First-principles data

formula	symmetry	system	observed	functional	calculated minimum vertical band gap [eV]
wurtzite SiGe	P63mc	-	-	HSEsol	1.069
rhombohedral KNbO₃	#160	+2% biaxial strain in the (0001) plane, other dimensions held	-	DFT (PBEsol)	3.064
rhombohedral NaClF₂	#166	-	-	GW (G₀W₀@PBE)	7.480
orthorhombic ZrO₂ (zirconium oxide)	#60	-	ZrO2 (monoclinic, P21/c): smallest direct gap = 5.3 eV (electron energy loss spectroscopy)	PW91	4.246
trigonal TiPI	#156	-	-	PBE+D3(BJ)	0.720
monoclinic MgZn₃O₄ (magnesium zinc oxide)	#6	-	MgZn3O4 (alloy, P63mc): band gap = 3.83 eV (film, optical absorption)	PBE0@PBE	3.868
tetragonal SrCaHf₂O₆ (strontium calcium hafnium oxide)	#121	-	-	DFT (PBE)	4.210
monoclinic ZrTiO₄ (zirconium titanium oxide)	#12	-0.75% biaxial strain in the (010) plane	unstrained ZrTiO4 (alloy, Pbcn): band gap = 3.65 eV (diffuse reflectance at room temperature)	DFT (r2SCAN)	3.845
trigonal Al₂BP₃	#156	-	-	DFT (r2SCAN)	1.563
Ge₂SSe	-	2D form, -1.2% biaxial strain in its plane	-	HSE06@PBE	1.831
monoclinic CdSnO₃ (cadmium tin oxide)	#12	+2.4% uniaxial strain along [010], other dimensions held	unstrained CdSnO3 (Pnma): band gap = 3.0 eV (powder)	DFT (PBE)	0.748
orthorhombic HgBe₂S₂Se	#44	-	-	DFT (PBEsol)	1.148
B1 KI	-	-	band gap = 6.2 eV (B1 (NaCl-type))	GW (G₀W₀@LDA)	5.970
monoclinic Sn₃GeO₈	#12	-1.5% uniaxial strain along [100]	-	HSE06@PBE	2.329
orthorhombic Pb₂ZrTiO₆ (lead zirconium titanium oxide)	#38	+2.25% biaxial strain in the (001) plane	-	mBJ	2.941
LuSF	R-3m	-	-	HSE06@PBE	4.367
tetragonal MgZnO₂ (magnesium zinc oxide)	#141	-	MgZnO2 (alloy, P63mc): band gap = 4.5 eV (film)	DFT-LDA	3.145
Hf3TiSe8	-	sheet	-	hybrid DFT (HSE06)	0.944
trigonal Zn₂NCl	#156	-	Zn2NCl (Pna21): band gap = 3.21 eV	DFT (r2SCAN)	0.284
trigonal CdMgSSe	#156	-	-	DFT (PBEsol)	1.369
MgScSe2I	I-4m2	-	-	GW (G₀W₀@PBE)	3.222
CuAu-ordered GaAlN₂	-	+2% biaxial strain in the (001) plane, other dimensions held	-	RPBE	2.253
tetragonal Cd₂SSe	#115	-2.4% biaxial strain in the (001) plane	-	HSE06@PBE	1.483
trigonal ScB₃N₄	#156	-	-	DFT (r2SCAN)	2.218
In3GaTe4	-	sheet, +3% biaxial strain in its plane	-	DFT (PBE)	0.926
vacancy-ordered double perovskite Rb₂SnCl₆	-	+3% uniaxial strain along [110]	unstrained Rb2SnCl6 (Fm-3m): optical gap = 4.42 eV (powder, diffuse reflectance)	DFT (PBEsol)	2.429
GaBP2	R3m	-3% biaxial strain in the (0001) plane	-	HSEsol	2.200
trigonal GaInP₂ (gallium indium phosphide)	#156	-	Ga0.5In0.5P (alloy, F-43m): band gap = 1.85 eV (direct)	GW (G₀W₀@PBE)	1.478
Hf8O13	R-3	+1.6% biaxial strain in the (10-10) plane	-	LAK	1.032
tetragonal PbLaAlO₄ (lead lanthanum aluminum oxide)	#107	-	-	GW (G₀W₀@PBE)	4.257
rhombohedral Mg₂SnGeO₆	#146	+2% uniaxial strain along [11-20]	-	HSE06@PBE	4.627
Cd2SeTe	P3m1	-	-	SCAN	0.497